GGA-PBE gives RuCo<sub>2</sub>Ni<sub>2</sub>Si<sub>10</sub> (R-3m) a density of states within about 0.4 eV of the Fermi level of 0.259 states/eV per atom.

GGA-PBE gives Sc<sub>2</sub>AlGaO<sub>6</sub> (Cm) (under biaxial strain of -1.2% in the (010) plane) a mean electron mass of 0.54 electron masses.

GGA-PBEsol predicts that RuCo3GeSi3 (R3) (+1.5% biaxial strain in the (0001) plane) has a net moment of 0.10 μB per atom.

HSEsol predicts that SnSSe (C2/m) has a theoretical band gap of 1.33 eV. In experiments on SnSSe (alloy, P-3m1), the band gap is 1.59 eV (nanostructure, diffuse reflectance).

GGA-PBE predicts that SiGe (P3m1) (remark: without LO-TO splitting) has a top optical phonon of 458 cm⁻¹. Measurements on Si0.5Ge0.5 (diamond-type random alloy, Fd-3m) find a highest zone-centre phonon of 490 cm⁻¹ (film, 300 K, Raman scattering).

GGA-PBE gives Cu<sub>3</sub>Al<sub>5</sub> (Pmm2) (-0.75% uniaxial deformation along [001]) a lattice constant a of 3.793 Å, a lattice constant b of 5.643 Å, a lattice constant c of 5.393 Å, a density of 4.684 g/cm³, a mean distance to the nearest neighbour of 2.631 Å and a shortest distance from Cu to its first shell of neighbours of 2.608 Å.

AM05 predicts that GaAl2Sb3 (Imm2) (-2% uniaxial strain along [010]) (remark: doubtful) has a mean electron mass of 0.15 electron masses.

GGA-PBEsol predicts that cobalt monosilicide (Pmmn) has a net moment of 0.18 μB per atom.

r²SCAN gives Cs<sub>2</sub>PbSe<sub>3</sub> (C2/m) a mean distance from the Pb site to its 4 nearest neighbours of 2.641 Å.

GGA-PBEsol predicts that SnGeO<sub>4</sub> (P2/c) (-3.6% (100) biaxial strain, out-of-plane dimension fixed) has a static permittivity of 13.7.

MACE-MPA-0 (machine-learned potential) gives Bi2FeAlO6 (R3) (+0.75% uniaxial strain along [0001]) (remark: not the ground state) a volume of 12.4 Å³ per atom.

GGA-PBE predicts that cubic potassium tantalate (under biaxial strain of -3% in the (001) plane) has a theoretical smallest direct gap of 2.753 eV. As measured, unstrained KTaO3 (Pm-3m) has a smallest direct gap of 4.15 eV (295 K, spectroscopic ellipsometry).

PBE+D3(BJ) predicts that CdSnO<sub>2</sub> (P4/nmm) (at a pressure of 0.5 GPa) has a volume of 16.0 Å³ per atom.

r²SCAN gives ZrTiTaN3 (P3m1) a density of states within about 0.4 eV of the Fermi level of 0.384 states/eV per atom.

GGA-PBEsol predicts that a sheet of BiSBr (+0.75% biaxial strain in its plane) has an ionization potential of 6.70 eV.

GGA-PBE gives Ni<sub>2</sub>GeSi (Pmc2<sub>1</sub>) (under biaxial strain of +0.5% in the (010) plane) a lattice constant a of 3.427 Å, a lattice constant b of 5.721 Å, a lattice constant c of 5.325 Å, a density of 6.938 g/cm³, a mean distance to the nearest neighbour of 2.322 Å and a shortest distance from Si to its first shell of neighbours of 2.294 Å.